Compound	Symmetry	Case	Functional	Result	expt.
PbSeO<sub>4</sub> (lead selenate)	No. 88	temperature: 300	Boltzmann equation in PET-MAD, on a structure that the potential relaxed and DFT didn't	direction-averaged lattice thermal conductivity at 300 K from the phonon BTE with a machine-learning interatomic potential 1.27 W m-1 K-1; lattice thermal conductivity (LTC) along the highest-LTC direction, MLFF-based BTE, 300 K 1.50 W m-1 K-1; lowest principal lattice thermal conductivity (LTC) at 300 K from a phonon BTE calculation with a machine learning potential (MLP) 0.81 W m-1 K-1; lattice thermal conductivity anisotropy ratio κ<sub>max</sub>/κ<sub>min</sub> at 300 K (BTE, machine-learned potential) 1.86; average isotopically pure lattice thermal conductivity at 300 K (BTE, machine-learning potential) 1.28 W m-1 K-1; MLIP-BTE average phonon linewidth normalized by frequency at 300 K 4.0 %	-
half-Heusler ZrRuTe	-	temperature: 300	Boltzmann equation in PET-OMat, on a structure that the potential relaxed and DFT didn't	direction-averaged lattice thermal conductivity at 300 K from the phonon BTE with a machine-learning interatomic potential 17.18 W m-1 K-1; lattice thermal conductivity (LTC) along the highest-LTC direction, MLFF-based BTE, 300 K 17.18 W m-1 K-1; lowest principal lattice thermal conductivity (LTC) at 300 K from a phonon BTE calculation with a machine learning potential (MLP) 17.18 W m-1 K-1; lattice thermal conductivity anisotropy ratio κ<sub>max</sub>/κ<sub>min</sub> at 300 K (BTE, machine-learned potential) 1.00; average isotopically pure lattice thermal conductivity at 300 K (BTE, machine-learning potential) 19.00 W m-1 K-1; MLIP-BTE average phonon linewidth normalized by frequency at 300 K 0.3 %	-
BaLa2ThO6	P-3m1	temperature: 300	Boltzmann equation in PET-MAD, on a structure that the potential relaxed and DFT didn't	direction-averaged lattice thermal conductivity at 300 K from the phonon BTE with a machine-learning interatomic potential 2.64 W m-1 K-1; lattice thermal conductivity (LTC) along the highest-LTC direction, MLFF-based BTE, 300 K 2.94 W m-1 K-1; lowest principal lattice thermal conductivity (LTC) at 300 K from a phonon BTE calculation with a machine learning potential (MLP) 2.02 W m-1 K-1; lattice thermal conductivity anisotropy ratio κ<sub>max</sub>/κ<sub>min</sub> at 300 K (BTE, machine-learned potential) 1.46; average isotopically pure lattice thermal conductivity at 300 K (BTE, machine-learning potential) 2.64 W m-1 K-1; MLIP-BTE average phonon linewidth normalized by frequency at 300 K 4.3 %	-
2H-copper scandium oxide	No. 194	temperature: 300	Boltzmann equation in PET-MAD, on a structure that the potential relaxed and DFT didn't	direction-averaged lattice thermal conductivity at 300 K from the phonon BTE with a machine-learning interatomic potential 24.20 W m-1 K-1; lattice thermal conductivity (LTC) along the highest-LTC direction, MLFF-based BTE, 300 K 32.10 W m-1 K-1; lowest principal lattice thermal conductivity (LTC) at 300 K from a phonon BTE calculation with a machine learning potential (MLP) 20.26 W m-1 K-1; lattice thermal conductivity anisotropy ratio κ<sub>max</sub>/κ<sub>min</sub> at 300 K (BTE, machine-learned potential) 1.59; average isotopically pure lattice thermal conductivity at 300 K (BTE, machine-learning potential) 24.92 W m-1 K-1; MLIP-BTE average phonon linewidth normalized by frequency at 300 K 1.4 %	-
chalcopyrite CuBS<sub>2</sub>	-	temperature: 300	Boltzmann equation in PET-MAD, on a structure that the potential relaxed and DFT didn't	direction-averaged lattice thermal conductivity at 300 K from the phonon BTE with a machine-learning interatomic potential 10.58 W m-1 K-1; lattice thermal conductivity (LTC) along the highest-LTC direction, MLFF-based BTE, 300 K 11.87 W m-1 K-1; lowest principal lattice thermal conductivity (LTC) at 300 K from a phonon BTE calculation with a machine learning potential (MLP) 9.94 W m-1 K-1; lattice thermal conductivity anisotropy ratio κ<sub>max</sub>/κ<sub>min</sub> at 300 K (BTE, machine-learned potential) 1.19; average isotopically pure lattice thermal conductivity at 300 K (BTE, machine-learning potential) 10.74 W m-1 K-1; MLIP-BTE average phonon linewidth normalized by frequency at 300 K 1.6 %	-
ScGaF<sub>6</sub>	No. 149	temperature: 300	Boltzmann equation in PET-MAD (on a structure that the potential relaxed and DFT didn't)	direction-averaged lattice thermal conductivity at 300 K from the phonon BTE with a machine-learning interatomic potential 7.30 W m-1 K-1; lattice thermal conductivity (LTC) along the highest-LTC direction, MLFF-based BTE, 300 K 10.60 W m-1 K-1; lowest principal lattice thermal conductivity (LTC) at 300 K from a phonon BTE calculation with a machine learning potential (MLP) 5.70 W m-1 K-1; lattice thermal conductivity anisotropy ratio κ<sub>max</sub>/κ<sub>min</sub> at 300 K (BTE, machine-learned potential) 1.87; average isotopically pure lattice thermal conductivity at 300 K (BTE, machine-learning potential) 7.30 W m-1 K-1; MLIP-BTE average phonon linewidth normalized by frequency at 300 K 2.1 %	-
Na<sub>4</sub>Be<sub>4</sub>AsP<sub>3</sub>	No. 187	temperature: 300	Boltzmann equation in PET-MAD, on a structure that the potential relaxed and DFT didn't	direction-averaged lattice thermal conductivity at 300 K from the phonon BTE with a machine-learning interatomic potential 13.41 W m-1 K-1; lattice thermal conductivity (LTC) along the highest-LTC direction, MLFF-based BTE, 300 K 18.97 W m-1 K-1; lowest principal lattice thermal conductivity (LTC) at 300 K from a phonon BTE calculation with a machine learning potential (MLP) 2.27 W m-1 K-1; lattice thermal conductivity anisotropy ratio κ<sub>max</sub>/κ<sub>min</sub> at 300 K (BTE, machine-learned potential) 8.34; average isotopically pure lattice thermal conductivity at 300 K (BTE, machine-learning potential) 13.41 W m-1 K-1; MLIP-BTE average phonon linewidth normalized by frequency at 300 K 1.0 %	-
AgLaTe<sub>2</sub>	No. 14	temperature: 300	Boltzmann equation in PET-OMat, on a structure that the potential relaxed and DFT didn't	direction-averaged lattice thermal conductivity at 300 K from the phonon BTE with a machine-learning interatomic potential 0.68 W m-1 K-1; lattice thermal conductivity (LTC) along the highest-LTC direction, MLFF-based BTE, 300 K 0.77 W m-1 K-1; lowest principal lattice thermal conductivity (LTC) at 300 K from a phonon BTE calculation with a machine learning potential (MLP) 0.57 W m-1 K-1; lattice thermal conductivity anisotropy ratio κ<sub>max</sub>/κ<sub>min</sub> at 300 K (BTE, machine-learned potential) 1.35; average isotopically pure lattice thermal conductivity at 300 K (BTE, machine-learning potential) 0.68 W m-1 K-1; MLIP-BTE average phonon linewidth normalized by frequency at 300 K 5.5 %	-
CaTm<sub>2</sub>UO<sub>7</sub>	No. 63	temperature: 300	Boltzmann equation in PET-OMat, on a structure that the potential relaxed and DFT didn't	direction-averaged lattice thermal conductivity at 300 K from the phonon BTE with a machine-learning interatomic potential 1.93 W m-1 K-1; lattice thermal conductivity (LTC) along the highest-LTC direction, MLFF-based BTE, 300 K 2.13 W m-1 K-1; lowest principal lattice thermal conductivity (LTC) at 300 K from a phonon BTE calculation with a machine learning potential (MLP) 1.75 W m-1 K-1; lattice thermal conductivity anisotropy ratio κ<sub>max</sub>/κ<sub>min</sub> at 300 K (BTE, machine-learned potential) 1.22; average isotopically pure lattice thermal conductivity at 300 K (BTE, machine-learning potential) 1.93 W m-1 K-1; MLIP-BTE average phonon linewidth normalized by frequency at 300 K 6.1 %	-
CdZrV<sub>2</sub>O<sub>8</sub>	No. 82	temperature: 300	Boltzmann equation in PET-OMat (on a structure that the potential relaxed and DFT didn't)	direction-averaged lattice thermal conductivity at 300 K from the phonon BTE with a machine-learning interatomic potential 2.70 W m-1 K-1; lattice thermal conductivity (LTC) along the highest-LTC direction, MLFF-based BTE, 300 K 3.10 W m-1 K-1; lowest principal lattice thermal conductivity (LTC) at 300 K from a phonon BTE calculation with a machine learning potential (MLP) 1.90 W m-1 K-1; lattice thermal conductivity anisotropy ratio κ<sub>max</sub>/κ<sub>min</sub> at 300 K (BTE, machine-learned potential) 1.60; average isotopically pure lattice thermal conductivity at 300 K (BTE, machine-learning potential) 2.70 W m-1 K-1; MLIP-BTE average phonon linewidth normalized by frequency at 300 K 3.8 %	-
Sm<sub>3</sub>Ga<sub>5</sub>TiO<sub>14</sub>	No. 143	temperature: 300	Boltzmann equation in PET-OMat, on a structure that the potential relaxed and DFT didn't	direction-averaged lattice thermal conductivity at 300 K from the phonon BTE with a machine-learning interatomic potential 1.40 W m-1 K-1; lattice thermal conductivity (LTC) along the highest-LTC direction, MLFF-based BTE, 300 K 1.87 W m-1 K-1; lowest principal lattice thermal conductivity (LTC) at 300 K from a phonon BTE calculation with a machine learning potential (MLP) 1.16 W m-1 K-1; lattice thermal conductivity anisotropy ratio κ<sub>max</sub>/κ<sub>min</sub> at 300 K (BTE, machine-learned potential) 1.61; average isotopically pure lattice thermal conductivity at 300 K (BTE, machine-learning potential) 1.40 W m-1 K-1; MLIP-BTE average phonon linewidth normalized by frequency at 300 K 4.1 %	-
ZnThN2	R-3m	temperature: 300	Boltzmann equation in PET-MAD, on a structure that the potential relaxed and DFT didn't	direction-averaged lattice thermal conductivity at 300 K from the phonon BTE with a machine-learning interatomic potential 15.05 W m-1 K-1; lattice thermal conductivity (LTC) along the highest-LTC direction, MLFF-based BTE, 300 K 15.09 W m-1 K-1; lowest principal lattice thermal conductivity (LTC) at 300 K from a phonon BTE calculation with a machine learning potential (MLP) 14.96 W m-1 K-1; lattice thermal conductivity anisotropy ratio κ<sub>max</sub>/κ<sub>min</sub> at 300 K (BTE, machine-learned potential) 1.01; average isotopically pure lattice thermal conductivity at 300 K (BTE, machine-learning potential) 15.24 W m-1 K-1; MLIP-BTE average phonon linewidth normalized by frequency at 300 K 1.8 %	-
YBiOSe<sub>2</sub>	No. 129	temperature: 300	Boltzmann equation in PET-MAD (on a structure that the potential relaxed and DFT didn't)	direction-averaged lattice thermal conductivity at 300 K from the phonon BTE with a machine-learning interatomic potential 3.00 W m-1 K-1; lattice thermal conductivity (LTC) along the highest-LTC direction, MLFF-based BTE, 300 K 4.30 W m-1 K-1; lowest principal lattice thermal conductivity (LTC) at 300 K from a phonon BTE calculation with a machine learning potential (MLP) 0.40 W m-1 K-1; lattice thermal conductivity anisotropy ratio κ<sub>max</sub>/κ<sub>min</sub> at 300 K (BTE, machine-learned potential) 10.04; average isotopically pure lattice thermal conductivity at 300 K (BTE, machine-learning potential) 3.00 W m-1 K-1; MLIP-BTE average phonon linewidth normalized by frequency at 300 K 2.7 %	-
RhF<sub>3</sub> (rhodium trifluoride)	No. 167	temperature: 300	Boltzmann equation in PET-OMAD (on a structure that the potential relaxed and DFT didn't)	direction-averaged lattice thermal conductivity at 300 K from the phonon BTE with a machine-learning interatomic potential 20.70 W m-1 K-1; lattice thermal conductivity (LTC) along the highest-LTC direction, MLFF-based BTE, 300 K 27.30 W m-1 K-1; lowest principal lattice thermal conductivity (LTC) at 300 K from a phonon BTE calculation with a machine learning potential (MLP) 17.3 W m-1 K-1; lattice thermal conductivity anisotropy ratio κ<sub>max</sub>/κ<sub>min</sub> at 300 K (BTE, machine-learned potential) 1.58; average isotopically pure lattice thermal conductivity at 300 K (BTE, machine-learning potential) 20.70 W m-1 K-1; MLIP-BTE average phonon linewidth normalized by frequency at 300 K 2.3 %	-
Na<sub>2</sub>ScInO<sub>4</sub>	No. 166	temperature: 300	Boltzmann equation in PET-MAD (on a structure that the potential relaxed and DFT didn't)	direction-averaged lattice thermal conductivity at 300 K from the phonon BTE with a machine-learning interatomic potential 8.30 W m-1 K-1; lattice thermal conductivity (LTC) along the highest-LTC direction, MLFF-based BTE, 300 K 11.10 W m-1 K-1; lowest principal lattice thermal conductivity (LTC) at 300 K from a phonon BTE calculation with a machine learning potential (MLP) 2.70 W m-1 K-1; lattice thermal conductivity anisotropy ratio κ<sub>max</sub>/κ<sub>min</sub> at 300 K (BTE, machine-learned potential) 4.17; average isotopically pure lattice thermal conductivity at 300 K (BTE, machine-learning potential) 8.30 W m-1 K-1; MLIP-BTE average phonon linewidth normalized by frequency at 300 K 2.2 %	-
NiHfS2	P63mc	temperature: 300	Boltzmann equation in PET-MAD (on a structure that the potential relaxed and DFT didn't)	direction-averaged lattice thermal conductivity at 300 K from the phonon BTE with a machine-learning interatomic potential 7.50 W m-1 K-1; lattice thermal conductivity (LTC) along the highest-LTC direction, MLFF-based BTE, 300 K 8.30 W m-1 K-1; lowest principal lattice thermal conductivity (LTC) at 300 K from a phonon BTE calculation with a machine learning potential (MLP) 7.10 W m-1 K-1; lattice thermal conductivity anisotropy ratio κ<sub>max</sub>/κ<sub>min</sub> at 300 K (BTE, machine-learned potential) 1.17; average isotopically pure lattice thermal conductivity at 300 K (BTE, machine-learning potential) 7.60 W m-1 K-1; MLIP-BTE average phonon linewidth normalized by frequency at 300 K 3.2 %	-
SrTa<sub>2</sub>S<sub>4</sub>	No. 44	temperature: 300	Boltzmann equation in PET-MAD (on a structure that the potential relaxed and DFT didn't)	direction-averaged lattice thermal conductivity at 300 K from the phonon BTE with a machine-learning interatomic potential 11.10 W m-1 K-1; lattice thermal conductivity (LTC) along the highest-LTC direction, MLFF-based BTE, 300 K 16.60 W m-1 K-1; lowest principal lattice thermal conductivity (LTC) at 300 K from a phonon BTE calculation with a machine learning potential (MLP) 5.20 W m-1 K-1; lattice thermal conductivity anisotropy ratio κ<sub>max</sub>/κ<sub>min</sub> at 300 K (BTE, machine-learned potential) 3.19; average isotopically pure lattice thermal conductivity at 300 K (BTE, machine-learning potential) 11.30 W m-1 K-1; MLIP-BTE average phonon linewidth normalized by frequency at 300 K 0.8 %	-
Li<sub>2</sub>B<sub>2</sub>Se<sub>5</sub>	No. 63	temperature: 300	Boltzmann equation in PET-MAD, on a structure that the potential relaxed and DFT didn't	direction-averaged lattice thermal conductivity at 300 K from the phonon BTE with a machine-learning interatomic potential 1.32 W m-1 K-1; lattice thermal conductivity (LTC) along the highest-LTC direction, MLFF-based BTE, 300 K 1.62 W m-1 K-1; lowest principal lattice thermal conductivity (LTC) at 300 K from a phonon BTE calculation with a machine learning potential (MLP) 0.98 W m-1 K-1; lattice thermal conductivity anisotropy ratio κ<sub>max</sub>/κ<sub>min</sub> at 300 K (BTE, machine-learned potential) 1.67; average isotopically pure lattice thermal conductivity at 300 K (BTE, machine-learning potential) 1.36 W m-1 K-1; MLIP-BTE average phonon linewidth normalized by frequency at 300 K 3.6 %	-
K<sub>3</sub>Ba<sub>2</sub>Bi<sub>3</sub>	No. 121	temperature: 300	Boltzmann equation in PET-MAD, on a structure that the potential relaxed and DFT didn't	direction-averaged lattice thermal conductivity at 300 K from the phonon BTE with a machine-learning interatomic potential 0.30 W m-1 K-1; lattice thermal conductivity (LTC) along the highest-LTC direction, MLFF-based BTE, 300 K 0.34 W m-1 K-1; lowest principal lattice thermal conductivity (LTC) at 300 K from a phonon BTE calculation with a machine learning potential (MLP) 0.22 W m-1 K-1; lattice thermal conductivity anisotropy ratio κ<sub>max</sub>/κ<sub>min</sub> at 300 K (BTE, machine-learned potential) 1.53; average isotopically pure lattice thermal conductivity at 300 K (BTE, machine-learning potential) 0.30 W m-1 K-1; MLIP-BTE average phonon linewidth normalized by frequency at 300 K 7.5 %	-
NbS2Cl2	C2/m	temperature: 300	Boltzmann equation in PET-MAD, on a structure that the potential relaxed and DFT didn't	direction-averaged lattice thermal conductivity at 300 K from the phonon BTE with a machine-learning interatomic potential 5.44 W m-1 K-1; lattice thermal conductivity (LTC) along the highest-LTC direction, MLFF-based BTE, 300 K 10.19 W m-1 K-1; lowest principal lattice thermal conductivity (LTC) at 300 K from a phonon BTE calculation with a machine learning potential (MLP) 0.25 W m-1 K-1; lattice thermal conductivity anisotropy ratio κ<sub>max</sub>/κ<sub>min</sub> at 300 K (BTE, machine-learned potential) 40.94; average isotopically pure lattice thermal conductivity at 300 K (BTE, machine-learning potential) 5.48 W m-1 K-1; MLIP-BTE average phonon linewidth normalized by frequency at 300 K 1.4 %	-
LaCoTeO<sub>6</sub>	No. 149	temperature: 300	Boltzmann equation in PET-OMat, on a structure that the potential relaxed and DFT didn't	direction-averaged lattice thermal conductivity at 300 K from the phonon BTE with a machine-learning interatomic potential 7.65 W m-1 K-1; lattice thermal conductivity (LTC) along the highest-LTC direction, MLFF-based BTE, 300 K 7.98 W m-1 K-1; lowest principal lattice thermal conductivity (LTC) at 300 K from a phonon BTE calculation with a machine learning potential (MLP) 7.00 W m-1 K-1; lattice thermal conductivity anisotropy ratio κ<sub>max</sub>/κ<sub>min</sub> at 300 K (BTE, machine-learned potential) 1.14; average isotopically pure lattice thermal conductivity at 300 K (BTE, machine-learning potential) 7.70 W m-1 K-1; MLIP-BTE average phonon linewidth normalized by frequency at 300 K 0.9 %	-
YTa3S6	R32	temperature: 300	Boltzmann equation in PET-MAD, on a structure that the potential relaxed and DFT didn't	direction-averaged lattice thermal conductivity at 300 K from the phonon BTE with a machine-learning interatomic potential 11.43 W m-1 K-1; lattice thermal conductivity (LTC) along the highest-LTC direction, MLFF-based BTE, 300 K 13.97 W m-1 K-1; lowest principal lattice thermal conductivity (LTC) at 300 K from a phonon BTE calculation with a machine learning potential (MLP) 6.34 W m-1 K-1; lattice thermal conductivity anisotropy ratio κ<sub>max</sub>/κ<sub>min</sub> at 300 K (BTE, machine-learned potential) 2.21; average isotopically pure lattice thermal conductivity at 300 K (BTE, machine-learning potential) 11.51 W m-1 K-1; MLIP-BTE average phonon linewidth normalized by frequency at 300 K 0.5 %	-
NaCaBi	No. 62	temperature: 300	Boltzmann equation in PET-MAD (on a structure that the potential relaxed and DFT didn't)	direction-averaged lattice thermal conductivity at 300 K from the phonon BTE with a machine-learning interatomic potential 1.70 W m-1 K-1; lattice thermal conductivity (LTC) along the highest-LTC direction, MLFF-based BTE, 300 K 1.90 W m-1 K-1; lowest principal lattice thermal conductivity (LTC) at 300 K from a phonon BTE calculation with a machine learning potential (MLP) 1.60 W m-1 K-1; lattice thermal conductivity anisotropy ratio κ<sub>max</sub>/κ<sub>min</sub> at 300 K (BTE, machine-learned potential) 1.16; average isotopically pure lattice thermal conductivity at 300 K (BTE, machine-learning potential) 1.70 W m-1 K-1; MLIP-BTE average phonon linewidth normalized by frequency at 300 K 2.4 %	-
CaZn2P2	P-3m1	temperature: 300	Boltzmann equation in PET-MAD, on a structure that the potential relaxed and DFT didn't	direction-averaged lattice thermal conductivity at 300 K from the phonon BTE with a machine-learning interatomic potential 6.55 W m-1 K-1; lattice thermal conductivity (LTC) along the highest-LTC direction, MLFF-based BTE, 300 K 7.19 W m-1 K-1; lowest principal lattice thermal conductivity (LTC) at 300 K from a phonon BTE calculation with a machine learning potential (MLP) 5.28 W m-1 K-1; lattice thermal conductivity anisotropy ratio κ<sub>max</sub>/κ<sub>min</sub> at 300 K (BTE, machine-learned potential) 1.36; average isotopically pure lattice thermal conductivity at 300 K (BTE, machine-learning potential) 6.82 W m-1 K-1; MLIP-BTE average phonon linewidth normalized by frequency at 300 K 2.2 %	thermal conductivity = 3.3 W/(m K) (295 K, experimental lattice thermal conductivity)
LiCePO	No. 166	temperature: 300	Boltzmann equation in PET-OMat, on a structure that the potential relaxed and DFT didn't	direction-averaged lattice thermal conductivity at 300 K from the phonon BTE with a machine-learning interatomic potential 4.68 W m-1 K-1; lattice thermal conductivity (LTC) along the highest-LTC direction, MLFF-based BTE, 300 K 5.40 W m-1 K-1; lowest principal lattice thermal conductivity (LTC) at 300 K from a phonon BTE calculation with a machine learning potential (MLP) 3.24 W m-1 K-1; lattice thermal conductivity anisotropy ratio κ<sub>max</sub>/κ<sub>min</sub> at 300 K (BTE, machine-learned potential) 1.67; average isotopically pure lattice thermal conductivity at 300 K (BTE, machine-learning potential) 4.71 W m-1 K-1; MLIP-BTE average phonon linewidth normalized by frequency at 300 K 2.4 %	-
Ba2GeO4	C2/m	temperature: 300	Boltzmann equation in PET-MAD, on a structure that the potential relaxed and DFT didn't	direction-averaged lattice thermal conductivity at 300 K from the phonon BTE with a machine-learning interatomic potential 1.74 W m-1 K-1; lattice thermal conductivity (LTC) along the highest-LTC direction, MLFF-based BTE, 300 K 2.00 W m-1 K-1; lowest principal lattice thermal conductivity (LTC) at 300 K from a phonon BTE calculation with a machine learning potential (MLP) 1.51 W m-1 K-1; lattice thermal conductivity anisotropy ratio κ<sub>max</sub>/κ<sub>min</sub> at 300 K (BTE, machine-learned potential) 1.33; average isotopically pure lattice thermal conductivity at 300 K (BTE, machine-learning potential) 1.75 W m-1 K-1; MLIP-BTE average phonon linewidth normalized by frequency at 300 K 3.8 %	-
beta-platinum(IV) oxide	-	temperature: 300	Boltzmann equation in PET-MAD (on a structure that the potential relaxed and DFT didn't)	direction-averaged lattice thermal conductivity at 300 K from the phonon BTE with a machine-learning interatomic potential 54.10 W m-1 K-1; lattice thermal conductivity (LTC) along the highest-LTC direction, MLFF-based BTE, 300 K 76.50 W m-1 K-1; lowest principal lattice thermal conductivity (LTC) at 300 K from a phonon BTE calculation with a machine learning potential (MLP) 42.5 W m-1 K-1; lattice thermal conductivity anisotropy ratio κ<sub>max</sub>/κ<sub>min</sub> at 300 K (BTE, machine-learned potential) 1.80; average isotopically pure lattice thermal conductivity at 300 K (BTE, machine-learning potential) 54.90 W m-1 K-1; MLIP-BTE average phonon linewidth normalized by frequency at 300 K 0.5 %	-
NaLiGeS3	Cmc21	temperature: 300	Boltzmann equation in PET-MAD, on a structure that the potential relaxed and DFT didn't	direction-averaged lattice thermal conductivity at 300 K from the phonon BTE with a machine-learning interatomic potential 3.00 W m-1 K-1; average isotopically pure lattice thermal conductivity at 300 K (BTE, machine-learning potential) 3.02 W m-1 K-1; MLIP-BTE average phonon linewidth normalized by frequency at 300 K 2.8 %; wave-like tunneling fraction of κ<sub>L</sub> at 300 K from the Boltzmann transport equation with a machine learning potential 7 %; Γ<sub>4ph</sub>/Γ<sub>total</sub> of heat-carrying modes (300 K, BTE, ML potential) 15 %; phonon MFP at 50% of cumulative κ<sub>L</sub> at 300 K from the Boltzmann transport equation with an MLIP 15.6 nm	-
CsBaI3	Pnma	temperature: 300	Boltzmann equation in PET-MAD, on a structure that the potential relaxed and DFT didn't	direction-averaged lattice thermal conductivity at 300 K from the phonon BTE with a machine-learning interatomic potential 0.38 W m-1 K-1; lattice thermal conductivity (LTC) along the highest-LTC direction, MLFF-based BTE, 300 K 0.41 W m-1 K-1; lowest principal lattice thermal conductivity (LTC) at 300 K from a phonon BTE calculation with a machine learning potential (MLP) 0.36 W m-1 K-1; lattice thermal conductivity anisotropy ratio κ<sub>max</sub>/κ<sub>min</sub> at 300 K (BTE, machine-learned potential) 1.16; average isotopically pure lattice thermal conductivity at 300 K (BTE, machine-learning potential) 0.38 W m-1 K-1; MLIP-BTE average phonon linewidth normalized by frequency at 300 K 4.7 %	-
ZnSi<sub>3</sub>P<sub>4</sub>	No. 10	temperature: 300	Boltzmann equation in PET-MAD, on a structure that the potential relaxed and DFT didn't	direction-averaged lattice thermal conductivity at 300 K from the phonon BTE with a machine-learning interatomic potential 14.63 W m-1 K-1; lattice thermal conductivity (LTC) along the highest-LTC direction, MLFF-based BTE, 300 K 27.82 W m-1 K-1; lowest principal lattice thermal conductivity (LTC) at 300 K from a phonon BTE calculation with a machine learning potential (MLP) 3.83 W m-1 K-1; lattice thermal conductivity anisotropy ratio κ<sub>max</sub>/κ<sub>min</sub> at 300 K (BTE, machine-learned potential) 7.26; average isotopically pure lattice thermal conductivity at 300 K (BTE, machine-learning potential) 15.01 W m-1 K-1; MLIP-BTE average phonon linewidth normalized by frequency at 300 K 0.7 %	-
AgInSnS<sub>4</sub>	No. 74	temperature: 300	Boltzmann equation in PET-MAD, on a structure that the potential relaxed and DFT didn't	direction-averaged lattice thermal conductivity at 300 K from the phonon BTE with a machine-learning interatomic potential 1.18 W m-1 K-1; lattice thermal conductivity (LTC) along the highest-LTC direction, MLFF-based BTE, 300 K 1.36 W m-1 K-1; lowest principal lattice thermal conductivity (LTC) at 300 K from a phonon BTE calculation with a machine learning potential (MLP) 0.98 W m-1 K-1; lattice thermal conductivity anisotropy ratio κ<sub>max</sub>/κ<sub>min</sub> at 300 K (BTE, machine-learned potential) 1.38; average isotopically pure lattice thermal conductivity at 300 K (BTE, machine-learning potential) 1.18 W m-1 K-1; MLIP-BTE average phonon linewidth normalized by frequency at 300 K 4.3 %	-
K<sub>3</sub>InP<sub>2</sub>	No. 49	temperature: 300	Boltzmann equation in PET-MAD, on a structure that the potential relaxed and DFT didn't	direction-averaged lattice thermal conductivity at 300 K from the phonon BTE with a machine-learning interatomic potential 0.99 W m-1 K-1; lattice thermal conductivity (LTC) along the highest-LTC direction, MLFF-based BTE, 300 K 1.12 W m-1 K-1; lowest principal lattice thermal conductivity (LTC) at 300 K from a phonon BTE calculation with a machine learning potential (MLP) 0.88 W m-1 K-1; lattice thermal conductivity anisotropy ratio κ<sub>max</sub>/κ<sub>min</sub> at 300 K (BTE, machine-learned potential) 1.27; average isotopically pure lattice thermal conductivity at 300 K (BTE, machine-learning potential) 0.99 W m-1 K-1; MLIP-BTE average phonon linewidth normalized by frequency at 300 K 4.5 %	-